Formula; Symmetry; Case; Method; Remark; Result; experiment
AgHg2InTe4; I-42m; -; r2SCAN meta-GGA; -; "lowest optical-branch frequency at the BZ center (negative for an imaginary mode) 22.76 1/cm; lattice thermal conductivity at 300 K, averaged over x, y and z 0.991 W/mK; κL (⊥ c, 300 K) 1.040 W/mK; c-axis lattice thermal conductivity at 300 K 0.892 W/mK; orientation-averaged phonon thermal conductivity at 300 K for isotopically pure material 0.993 W/mK"; -
MoSbBi; I4/mmm; at 4 GPa; rVV10; -; theoretical band-gap energy 0.00 eV; -
MgZr2Au; P4mm; in the MgZr2Rh lattice; HSE12s; -; "electronic density of states near the Fermi level (within about 0.2 eV) 0.352 states/eV per atom; Fermi velocity averaged over the Fermi surface 4.940 10⁵ m/s"; -
ordered WS1.5Te0.5; P3m1; -; r2SCAN+rVV10; -; theoretical smallest valence-to-conduction band gap at the same k-point 1.043 eV; -
orthorhombic ZnGeN2; Pna21; -; r2SCAN meta-GGA; without LO-TO splitting; highest optical phonon frequency at Γ 785 1/cm; highest zone-centre phonon = 785.9 cm⁻¹ (single crystal, polarized micro-Raman)
PtCu2Al4; Cmmm; -; r2SCAN meta-GGA; -; volume 14.5 Å³ per atom; -
Zr3NiN; Cmcm; -; DFT (PBEsol); -; "electronic density of states near the Fermi level (within about 0.4 eV) 0.608 states/eV per atom; Voigt–Reuss–Hill shear modulus 84.27 GPa; E_VRH 216.8 GPa; ω_max(Γ) of the simulation cell 506.7 1/cm; ν_VRH 0.286; longitudinal wave velocity of the polycrystalline aggregate 6.199 km/s"; -
Fe3Co4Ge; P4/mmm; 8 GPa; HSE06 hybrid DFT; without LO-TO splitting; highest optical phonon frequency at Γ 320 1/cm; -
α-Ga2O3; R-3c; +1% biaxial strain in the (10-10) plane; DFT (PBEsol); -; "lowest optical-branch frequency at the BZ center (negative for an imaginary mode) 146.4 1/cm; lattice thermal conductivity at 300 K, averaged over x, y and z 12.44 W/mK; κL (⊥ c, 300 K) 11.71 W/mK; c-axis lattice thermal conductivity at 300 K 13.91 W/mK; orientation-averaged phonon thermal conductivity at 300 K for isotopically pure material 12.53 W/mK"; unstrained Ga2O3 (β, C2/m): thermal conductivity = 21 W/(m K), thermal conductivity = 20 W/(m K)
NiSi2; Fm-3m; -; CHGNet 0.3.0 (machine-learned potential); -; volume 13.1 Å³ per atom; volume = 13.17 Å³/atom (diffraction)
Ba3FeBi2O9; P-3m1; -; PET-OMat-S (machine-learned potential); -; bulk modulus B 114 GPa; -
Ca2GeTe3; P-3m1; -; DFT (PBEsol); without LO-TO splitting; highest optical phonon frequency at Γ 222 1/cm; -
WAg5; R32; -; HSE06 hybrid DFT; -; bulk modulus B 126 GPa; -
HfSn2; Cmcm; -2.25% (001) biaxial strain; DFT-LDA; -; electronic density of states near the Fermi level (within about 0.2 eV) 0.387 states/eV per atom; -
Cs2MoOF5; I4mm; -; HSE06 hybrid DFT; -; total magnetic moment per atom 0.11 μB per atom; -
Lu2WO6; I-42m; -; HSE06 hybrid DFT; -; lowest optical-branch frequency at the BZ center (negative for an imaginary mode) 69.18 1/cm; -